Simulation summary

Crystal	Symmetry	System	experiment	Theory	Atomic volume [Å3/atom]
BeCu2SiSe4	I-42m	-	-	PET-OMAD-S (machine-learned potential)	19
bismuth oxyselenide	I4/mmm, tetragonal	[001] axis strained uniaxially by +0.5%	unstrained Bi2O2Se (I4/mmm): volume = 18.49 Å³/atom (diffraction)	PET-MAD-S 1.6 (machine-learned potential)	19